DFT results

Task: estimate the r2SCAN+rVV10 result for Ba2CuHgO4 (P4/mmm, No. 123).
Answer: computed Eg (direct) 1.23 eV

Task: estimate the HSE06 result for α-cristobalite BeF2.
Answer: computed energy gap 10.68 eV

Q: What does r2SCAN give for NaB4F13 (P1, No. 1)?
A: The magnetic moment is 0.00 μ_B/atom.

Q: What does r2SCAN give for TiVAl5Si (P4/mmm, No. 123)?
A: The bulk elastic modulus is 128 GPa.

Q: What does r2SCAN give for MnFe3Ge2O8 (R3m, No. 160)?
A: The magnetic moment is 0.00 μ_B/atom.

Q: What does r2SCAN+U give for Ag3Mn2F7 (Cm, No. 8)?
A: The maximum local moment m_max is 4.20 Bohr magnetons, the magnetic polarization J is 0.00 T and the energy change from FM to the most stable non-FM ordering is -4 meV per magnetic atom.

Task: estimate the r2SCAN result for LiMnCrO4 (Imma, No. 74).
Answer: ΔEf -2.31 eV/atom

Q: What does r2SCAN give for CdTiTeO6 (P312, No. 149)?
A: The ΔEf is -1.92 eV/atom.

Q: What does r2SCAN give for BaPt6B4 (P6/mmm, No. 191)?
A: The V/N is 15.9 Å3/atom.

Q: What does r2SCAN give for ThPd2Sn (Fm-3m, No. 225) (non-spin-polarized)?
A: The ΔEf is -0.79 eV/atom.

Task: estimate the PBE result for Ti4Fe2As3 (Amm2).
Answer: V/N 14.6 Å3/atom

Task: estimate the r2SCAN result for scheelite-type NaBiMo2O8 (I-4, No. 82).
Answer: magnetic moment 0.00 μ_B/atom

Task: estimate the HSE06 under pressure (with r2SCAN's cells and pressures) result for Rb2AgNbS4 (I-4).
Answer: HSE06 hydrostatic gap deformation potential ∂Eg/∂ln V 2.39 eV and HSE06 volume deformation potential of the minimum direct band gap 2.52 eV

Task: estimate the PBE0 result for scheelite ThGeO4.
Answer: ΔEf -2.90 eV/atom

Q: What does PBE give for Pb7Te2Cl10 (Pm)?
A: The crystallographic density Dx is 5.65 g cm⁻³, the energy above the convex hull of competing phases is 55 meV per atom and the cohesive energy per atom is 3.07 eV/atom.

Task: estimate the r2SCAN result for YbGaAl (P6_3/mmc, No. 194).
Answer: computed energy gap 0.00 eV

Task: estimate the r2SCAN result for ThCo4Ni (P-6m2, No. 187).
Answer: V/N 14.0 Å3/atom

Q: What does r2SCAN+U give for Cs2CoO3 (C2/m, No. 12)?
A: The crystallographic density Dx is 4.29 g cm⁻³ and the energy above the convex hull of competing phases is 68 meV per atom.

Task: estimate the r2SCAN result for KCO2F (P-42_1m, No. 113).
Answer: magnetic moment 0.00 μ_B/atom

Task: estimate the r2SCAN+U, with Eu²⁺ and U = 5 eV result for EuIrPt (Imma, No. 74).
Answer: bottom of the unoccupied 4f states (r2SCAN+U) 9.0 eV and r2SCAN+U energy of the highest occupied 4f state -0.9 eV

Task: estimate the r2SCAN result for Cs2Ta4O11 (P3m1, No. 156).
Answer: crystallographic density Dx 7.62 g cm⁻³ and cohesive energy per atom 6.71 eV/atom

Q: What does r2SCAN+rVV10 give for Cd3MnTe4 (Pmm2, No. 25)?
A: The crystallographic density Dx is 5.57 g cm⁻³, the energy above the convex hull of competing phases is 6 meV per atom and the cohesive energy per atom is 2.70 eV/atom.

Q: What does r2SCAN give for Co3VSe4 (R3m, No. 160)?
A: The ΔEf is -0.47 eV/atom.

Q: What does r2SCAN give for AgAsP2S6 (Pc, No. 7)?
A: The V/N is 23.8 Å3/atom.

Q: What does r2SCANh give for RbLuO2 (R-3m)?
A: The ΔEf is -2.95 eV/atom.

Task: estimate the a study of an altermagnet's splitting in HSE06 (with r2SCAN+U's k-mesh correction) result for CsZnFeF6 (Imma).
Answer: HSE06 mean altermagnetic band splitting 0.081 eV

Q: What does r2SCAN+rVV10 give for P8Cl (C2/m, No. 12)?
A: The ΔEf is -0.11 eV/atom.

Task: estimate the HSE06 result for CsAuCl3 (C2/m, No. 12).
Answer: computed Eg (direct) 2.19 eV

Task: estimate the PBE result for InF (Fm-3m, No. 225).
Answer: magnetic moment 0.00 μ_B/atom

Q: What does r2SCAN give for cristobalite-type BPO4?
A: The clamped-ion permittivity ε∞ computed with the r2SCAN functional is 2.49.
As measured, it has an electronic permittivity of 2.7 (tetragonal I-4, single crystal, in the basal plane, 300 K, FTIR reflectivity).

Task: estimate the PBE result for LaHSe (Pnma, No. 62).
Answer: ΔEf -1.45 eV/atom

Task: estimate the r2SCAN+U result for clinopyroxene MgFeSi2O6 (C2/c, No. 15).
Answer: computed Eg (direct) 3.55 eV